Calculated properties

We ran AM05 on ordered Si$_{0.5}$Ge$_{0.5}$ in R$\bar{3}$m and found that its heat of formation is 0.0 eV atom⁻¹.

When Pb$_3$PtSe$_3$Te in P4/mmm is calculated with LAK, the average DOS within approximately ±0.2 eV of the Fermi level is 0.281 states/eV per atom.

We ran PBEsol on Si in C2/m (+1.6% biaxial strain in the (001) plane, other dimensions held) and found that its lowest Γ-point phonon frequency excluding acoustic modes (imaginary reported as negative) is 84.98 1/cm.

We ran MACE-MPA-0 (machine-learned potential) on TiC in P6$_3$/mmc and found that its cell volume per atom is 12 Å³ per atom. Experimentally, TiC (Fm-3m) has a volume of 10.13 Å³/atom (diffraction).